Computed values

crystal & symmetry & theory & result & measured \\
\hline
ordered CsSnCl₁.₅Br₁.₅ & P4mm, No. 99 & r2SCAN & calculated smallest direct gap 0.864 eV & CsSnCl1.5Br1.5 (alloy, Pm-3m): band gap 2.26 eV (diffuse reflectance) \\
D022 HfAl₃ & - & MACE-MPA-0 (machine-learned potential) & volume 16.9 Å³/atom & - \\
K2Au2I3Cl3 & Fmm2 & PBE & hole mass (harmonic mean over directions) 0.175 m_e & - \\
Pb3HfZr2O9 & Cmmm & BLYP & calculated smallest direct gap 2.459 eV & - \\